Calculated properties

Crystal; Space group; System; Theory; Remark; Result; lab value
hexagonal Sr2PdCuAs2; P-6m2; -; r2SCAN; doubtful: two programs disagree under PBEsol; "c-axis unscreened plasma energy 0.116 eV; bulk resistivity × MFP, c direction 27300 10⁻¹⁶ Ω m²"; -
BaLuPd2Ga2; P-3m1; -; r2SCAN; doubtful; c-axis unscreened plasma energy 2.325 eV; -
tetragonal HfZr2Cu; P4/mmm; -; r2SCAN; doubtful; "c-axis unscreened plasma energy 2.806 eV; direction-averaged resistivity scaling figure of merit (ρ0λ) 19.09 10⁻¹⁶ Ω m²; bulk resistivity × MFP, c direction 28.71 10⁻¹⁶ Ω m²"; -
rhombohedral V2PdN; R-3m; -; PBEsol; doubtful; "c-axis unscreened plasma energy 3.920 eV; bulk resistivity × MFP, c direction 12.43 10⁻¹⁶ Ω m²"; -
hexagonal Ba2CuZnGe2; P-6m2; -; r2SCAN; doubtful; "c-axis unscreened plasma energy 0.429 eV; bulk resistivity × MFP, c direction 609.2 10⁻¹⁶ Ω m²"; -
BaPd2Ga; R-3m; -; PBEsol; doubtful; c-axis unscreened plasma energy 2.544 eV; -
orthorhombic RuPtAl2; Pmmm; -; PBEsol; -; "c-axis unscreened plasma energy 4.630 eV; direction-averaged resistivity scaling figure of merit (ρ0λ) 15.77 10⁻¹⁶ Ω m²; (ρλ)_ab 13.76 10⁻¹⁶ Ω m²; bulk resistivity × MFP, c direction 22.29 10⁻¹⁶ Ω m²; VRH Poisson's ratio 0.300; longitudinal wave velocity of the polycrystalline aggregate 5.696 km/s"; -
tetragonal RhCuAl2; P4/mmm; -; r2SCAN; -; "c-axis unscreened plasma energy 5.344 eV; direction-averaged resistivity scaling figure of merit (ρ0λ) 9.614 10⁻¹⁶ Ω m²; (ρλ)_ab 8.353 10⁻¹⁶ Ω m²; bulk resistivity × MFP, c direction 13.77 10⁻¹⁶ Ω m²; VRH Poisson's ratio 0.329; longitudinal wave velocity of the polycrystalline aggregate 6.153 km/s"; -
rhombohedral Cu2InN; R-3m; -; PBEsol; doubtful; "c-axis unscreened plasma energy 4.513 eV; bulk resistivity × MFP, c direction 16.55 10⁻¹⁶ Ω m²"; -
CaCuAl; P-6m2; -; PBEsol; -; "c-axis unscreened plasma energy 5.821 eV; direction-averaged resistivity scaling figure of merit (ρ0λ) 9.583 10⁻¹⁶ Ω m²; (ρλ)_ab 8.942 10⁻¹⁶ Ω m²; bulk resistivity × MFP, c direction 11.19 10⁻¹⁶ Ω m²; relative energy vs. the P-62m polymorph 70.33 meV/atom; VRH Poisson's ratio 0.311"; -
rhombohedral BaSrAuGa; R3m; lattice fixed to that of BaSrIrGa; r2SCAN; doubtful; "c-axis unscreened plasma energy 1.200 eV; bulk resistivity × MFP, c direction 75.35 10⁻¹⁶ Ω m²"; -
delafossite PdCoO2; R-3m; at p = 5 GPa; PBEsol; doubtful: two programs disagree under PBEsol; "c-axis unscreened plasma energy 0.302 eV; bulk resistivity × MFP, c direction 2662 10⁻¹⁶ Ω m²"; PdCoO2 (R-3m) at ambient pressure: plasma energy 0.285 eV (single crystal, along c, 295 K, polarized reflectance)
tetragonal TaAgAl2; P4/mmm; -; PBEsol; doubtful; c-axis unscreened plasma energy 4.144 eV; -
tetragonal SrCa3Zn2; P4/mmm; -; r2SCAN; doubtful; c-axis unscreened plasma energy 3.767 eV; -
tetragonal SrY3Zn2; P4/mmm; lattice fixed to that of SrCa3Zn2; PBEsol; doubtful; c-axis unscreened plasma energy 1.697 eV; -